Simulation summary

| formula | symmetry | system | measured | theory | calculated smallest valence-to-conduction band gap at the same k-point [eV] |
|---|---|---|---|---|---|
| CuInTe2 | P3m1, No. 156 | (11-20) facet, 8.8 Å thick layer | bulk CuInTe2 (I-42d): band gap 1.06 eV | GGA-PBE | 0.271 |
| rock-salt MgS | - | - | - | HSE06@PBE | 4.954 |
| WMoSe3Te | P2/m, No. 10 | nanosheet, 1L | - | HSE06@PBE | 2.050 |
| GaAlNP | P3m1, No. 156 | (11-20) facet, 3.5 Å thick layer | - | HSE | 3.369 |